Computed values

Q: What does PET-OMAD-S (machine-learned potential) give for Pb6CdS7 (space group I4/mmm)?
A: The volume is 25.0 A^3/atom.

Task: estimate the PET-OMat-S (machine-learned potential) result for BSiAsN4 (space group R3).
Answer: B0 179 GPa

Q: What does r2SCAN+rVV10 give for InScN2 (space group P-3m1)?
A: The CBM effective mass is 0.19 mₑ.

Task: estimate the WC result for Cs2YScSe4 (space group P-3m1) (+3.6% isotropic strain within the (11-20) plane).
Answer: calculated VBM–CBM gap 1.38 eV

Task: estimate the PET-MAD-S 1.6 (machine-learned potential) result for Sr2CuO2I (space group R-3m) (-1.6% isotropic strain within the (0001) plane).
Answer: energy difference ΔE with respect to the unstrained lattice 3.883 meV/atom and mean biaxial stress (tension positive) -1.655 GPa

Experimentally, unstrained FeB (Pnma) has a volume of 8.23 Å³/atom (300 K, diffraction).
Q: What does HSE12s give for FeB (space group P-6m2) (-0.75% uniaxial strain along [1-100])?
A: The volume is 7.7 A^3/atom.

Task: estimate the PBEsol result for In4TeS3 (space group C2/m) (Cm-ordered, unlike-pair fraction 50%) (remark: doubtful: it relaxed to a cell whose proportions differ from the given one's by over 8%).
Answer: calculated VBM–CBM gap 0.37 eV

Q: What does LDA+SOC give for MgCo2AsP (space group I4mm)?
A: The average DOS within approximately ±0.2 eV of the Fermi level is 0.634 states/eV per atom.